First-principles data

## D022 VAl3 [I4/mmm]
GGA-PBE results
a-axis length: 3.767 Å
c-axis lattice parameter: 8.312 Å
density: 3.713 g/cc
average nearest-neighbour interatomic distance: 2.664 Å
expt.: a = 3.78, c = 8.321 Å (diffraction)

## orthorhombic MgSn2CdS4 [No. 65], at 4 GPa
r²SCAN results
a-axis length: 7.787 Å
unit cell dimension b: 10.96 Å
c-axis lattice parameter: 3.869 Å
density: 5.054 g/cc
average nearest-neighbour interatomic distance: 2.711 Å
distance from tin to the closest atom in its first coordination shell: 2.740 Å

## trigonal CrFeAs2 [No. 164], +1.5% (0001) biaxial strain
GGA-PBE results
a-axis length: 3.697 Å
c-axis lattice parameter: 5.173 Å
density: 6.988 g/cc
average nearest-neighbour interatomic distance: 2.466 Å
distance from arsenic to the closest atom in its first coordination shell: 2.435 Å
distance from As to its farthest first-shell neighbor: 2.561 Å

## tetragonal Y2AgGa [No. 123], at 3 GPa
GGA-PBEsol results
a-axis length: 3.443 Å
c-axis lattice parameter: 7.293 Å
density: 6.826 g/cc
average nearest-neighbour interatomic distance: 3.033 Å
distance from silver to the closest atom in its first coordination shell: 3.060 Å
distance from Ag to its farthest first-shell neighbor: 3.060 Å

## Al3B5N8 [Pmm2]
rev-vdW-DF2 results
a-axis length: 2.704 Å
unit cell dimension b: 6.264 Å
c-axis lattice parameter: 9.694 Å
density: 2.498 g/cc
average nearest-neighbour interatomic distance: 1.525 Å

## rhombohedral GaAl3O6 [No. 148], uniaxial strain ∥ [0001]: +1.5%
GGA-PBEsol results
a-axis length: 4.838 Å
c-axis lattice parameter: 14.12 Å
density: 4.295 g/cc
average nearest-neighbour interatomic distance: 1.870 Å
distance from oxygen to the closest atom in its first coordination shell: 1.846 Å
distance from O to its farthest first-shell neighbor: 2.015 Å

## tetragonal La4310 (La4Ni3O10) [No. 139], -0.8% (001) biaxial strain
GGA-PBEsol results
a-axis length: 3.764 Å
c-axis lattice parameter: 27.71 Å
density: 7.544 g/cc
average nearest-neighbour interatomic distance: 2.062 Å
distance from lanthanum to the closest atom in its first coordination shell: 2.389 Å
distance from La to its farthest first-shell neighbor: 2.740 Å
expt.: unstrained La4Ni3O10 (Fmmm): density 7.16 g/cm³ (powder, 298 K, from literature cell parameters, X-ray density); unstrained La4Ni3O10 (I4/mmm): a = 3.843, c = 27.942 Å (single crystal, 301.15 K, single-crystal X-ray diffraction)

## monoclinic CSi7 [No. 6]
r²SCAN results
a-axis length: 6.034 Å
unit cell dimension b: 3.622 Å
c-axis lattice parameter: 6.333 Å
density: 2.503 g/cc
average nearest-neighbour interatomic distance: 2.136 Å
β (conventional cell): 90.40 degrees

## hexagonal TiNbN2 [No. 187], at 4 GPa
r²SCAN results
a-axis length: 2.939 Å
c-axis lattice parameter: 5.329 Å
density: 7.031 g/cc
average nearest-neighbour interatomic distance: 2.149 Å
average Nb-site bond length (6 nearest neighbors): 2.175 Å

## trigonal YSc3Al2N6 [No. 156], P3m1 ordering, 17% unlike pairs
r²SCAN results
a-axis length: 3.142 Å
c-axis lattice parameter: 15.30 Å
density: 4.593 g/cc
average nearest-neighbour interatomic distance: 2.192 Å

## monoclinic HfNb2TiO8 [No. 6]
r²SCAN results
a-axis length: 4.799 Å
unit cell dimension b: 3.038 Å
c-axis lattice parameter: 9.587 Å
density: 6.417 g/cc
average nearest-neighbour interatomic distance: 1.994 Å
β (conventional cell): 90.04 degrees

## cubic LuTbFe4 [No. 216]
GGA-PBEsol results
a-axis length: 7.038 Å
density: 10.62 g/cc
average nearest-neighbour interatomic distance: 2.631 Å

## PdNi6AgIn4 [Pmm2], +2.25% biaxial strain in the (001) plane
GGA-PBE results
a-axis length: 4.532 Å
unit cell dimension b: 5.302 Å
c-axis lattice parameter: 8.701 Å
density: 8.147 g/cc
average nearest-neighbour interatomic distance: 2.572 Å
distance from indium to the closest atom in its first coordination shell: 2.562 Å

## monoclinic CrVTe4 [No. 10]
rev-vdW-DF2 results
a-axis length: 6.199 Å
unit cell dimension b: 3.720 Å
c-axis lattice parameter: 6.566 Å
density: 6.726 g/cc
average nearest-neighbour interatomic distance: 2.691 Å
β (conventional cell): 90.35 degrees

## monoclinic YInN2 [No. 12], uniaxial strain ∥ [100]: -1%
GGA-PBEsol results
a-axis length: 17.27 Å
unit cell dimension b: 3.383 Å
c-axis lattice parameter: 5.812 Å
density: 7.163 g/cc
average nearest-neighbour interatomic distance: 2.344 Å
distance from yttrium to the closest atom in its first coordination shell: 2.339 Å

## NbPSe [Immm], +3% uniaxial strain along [010]
GGA-PBEsol results
a-axis length: 3.403 Å
unit cell dimension b: 4.950 Å
c-axis lattice parameter: 12.30 Å
density: 6.505 g/cc
average nearest-neighbour interatomic distance: 2.559 Å
distance from phosphorus to the closest atom in its first coordination shell: 2.385 Å
expt.: NbPSe (Immm): a = 3.462, b = 4.821, c = 12.33 Å (diffraction, on the paper's own axes)

## hexagonal RhCo3 [No. 187], uniaxial strain ∥ [0001]: +1.2%
GGA-PBEsol results
a-axis length: 2.544 Å
c-axis lattice parameter: 8.125 Å
density: 10.20 g/cc
average nearest-neighbour interatomic distance: 2.465 Å
distance from cobalt to the closest atom in its first coordination shell: 2.439 Å
distance from Co to its farthest first-shell neighbor: 2.575 Å

## trigonal TiTa5Al2C4 [No. 156], uniaxial strain ∥ [11-20]: -2.4%
DFT-LDA results
a-axis length: 3.065 Å
c-axis lattice parameter: 18.93 Å
density: 11.54 g/cc
average nearest-neighbour interatomic distance: 2.249 Å
distance from titanium to the closest atom in its first coordination shell: 2.064 Å
distance from Ti to its farthest first-shell neighbor: 2.084 Å

## CdHgSSe [Pmm2]
r²SCAN results
a-axis length: 4.276 Å
unit cell dimension b: 4.278 Å
c-axis lattice parameter: 6.015 Å
density: 6.400 g/cc
average nearest-neighbour interatomic distance: 2.588 Å
distance from sulfur to the closest atom in its first coordination shell: 2.560 Å

## hexagonal WSiC2 [No. 186]
DFT-LDA results
a-axis length: 3.068 Å
c-axis lattice parameter: 11.12 Å
density: 8.650 g/cc
average nearest-neighbour interatomic distance: 1.915 Å

## NbWReS6, isolated sheet, uniaxial ΔL/L0 = -0.5% along the in-plane direction orthogonal to a shortest lattice vector
GGA-PBE results
a-axis length: 3.211 Å
unit cell dimension b: 16.57 Å
average nearest-neighbour interatomic distance: 2.409 Å
out-of-plane distance between the outermost atoms: 3.215 Å
distance from niobium to the closest atom in its first coordination shell: 2.453 Å
distance from Nb to its farthest first-shell neighbor: 2.463 Å

## anatase titanium dioxide, +1% (001) biaxial strain
GGA-PBEsol results
a-axis length: 3.807 Å
c-axis lattice parameter: 9.412 Å
density: 3.888 g/cc
average nearest-neighbour interatomic distance: 1.942 Å
distance from oxygen to the closest atom in its first coordination shell: 1.942 Å
distance from O to its farthest first-shell neighbor: 1.971 Å
expt.: unstrained TiO2 (anatase, I41/amd): a = 3.776, c = 9.486 Å, density 3.84 g/cm³

## tetragonal Mn3Ru3In2C2 [No. 115]
GGA-PBEsol results
a-axis length: 3.975 Å
c-axis lattice parameter: 7.956 Å
density: 9.535 g/cc
average nearest-neighbour interatomic distance: 2.134 Å

## B20 RuGe
GGA-PBEsol results
a-axis length: 4.829 Å
density: 10.24 g/cc
average nearest-neighbour interatomic distance: 2.449 Å
minimum nearest-neighbour distance for Ru: 2.449 Å
expt.: a = 4.85 Å (cubic)

## tetragonal IrNiCu4Ga4 [No. 99], uniaxial strain ∥ [001]: -2.25%
GGA-PBEsol results
a-axis length: 3.071 Å
c-axis lattice parameter: 13.58 Å
density: 10.16 g/cc
average nearest-neighbour interatomic distance: 2.529 Å
distance from gallium to the closest atom in its first coordination shell: 2.484 Å
distance from Ga to its farthest first-shell neighbor: 3.071 Å

## cubic Hf3GeO8 [No. 215], +1% (111) biaxial strain
GGA-PBE results
a-axis length: 5.077 Å
density: 9.345 g/cc
average nearest-neighbour interatomic distance: 1.971 Å
distance from hafnium to the closest atom in its first coordination shell: 2.083 Å
distance from Hf to its farthest first-shell neighbor: 2.372 Å
(111) out-of-plane strain: -1.057 %

## orthorhombic Sn2WMoSe8 [No. 44], uniaxial strain ∥ [001]: +2.4%
r2SCAN+rVV10 results
a-axis length: 3.506 Å
unit cell dimension b: 25.57 Å
c-axis lattice parameter: 6.272 Å
density: 6.785 g/cc
average nearest-neighbour interatomic distance: 2.639 Å
distance from molybdenum to the closest atom in its first coordination shell: 2.587 Å

## tetragonal NiMn [No. 123], uniaxial strain ∥ [001]: +1.5%
GGA-PBEsol results
a-axis length: 2.465 Å
c-axis lattice parameter: 3.626 Å
density: 8.564 g/cc
average nearest-neighbour interatomic distance: 2.465 Å
distance from nickel to the closest atom in its first coordination shell: 2.465 Å
distance from Ni to its farthest first-shell neighbor: 2.515 Å
expt.: unstrained NiMn (P4/mmm): a = 2.61, c = 3.49 Å (diffraction)

## PtPdSe3S [P21], -1.5% uniaxial strain along [010]
rev-vdW-DF2 results
a-axis length: 5.815 Å
unit cell dimension b: 5.592 Å
c-axis lattice parameter: 8.020 Å
density: 7.266 g/cc
average nearest-neighbour interatomic distance: 2.375 Å
distance from palladium to the closest atom in its first coordination shell: 2.440 Å

## ZrSi2 [Cmcm], +0.5% biaxial strain in the (001) plane
GGA-PBEsol results
a-axis length: 3.691 Å
unit cell dimension b: 14.64 Å
c-axis lattice parameter: 3.649 Å
density: 4.965 g/cc
average nearest-neighbour interatomic distance: 2.569 Å
distance from silicon to the closest atom in its first coordination shell: 2.409 Å
expt.: ZrSi2 (Cmcm): a = 3.697, b = 14.74, c = 3.666 Å (powder, Debye-Scherrer X-ray diffraction, on the paper's own axes); unstrained ZrSi2 (orthorhombic, Cmcm): density 4.88 g/cm³ (theoretical density)

## tetragonal TiNiSi2 [No. 123], +0.75% (110) biaxial strain
GGA-PBEsol results
a-axis length: 3.775 Å
c-axis lattice parameter: 3.523 Å
density: 5.383 g/cc
average nearest-neighbour interatomic distance: 2.582 Å
distance from silicon to the closest atom in its first coordination shell: 2.582 Å
distance from Si to its farthest first-shell neighbor: 2.686 Å

## tetragonal Sr2RuTiO6 [No. 123], -0.8% (001) biaxial strain
GGA-PBE results
a-axis length: 3.900 Å
c-axis lattice parameter: 7.988 Å
density: 5.742 g/cc
average nearest-neighbour interatomic distance: 2.115 Å
distance from strontium to the closest atom in its first coordination shell: 2.758 Å
distance from Sr to its farthest first-shell neighbor: 2.818 Å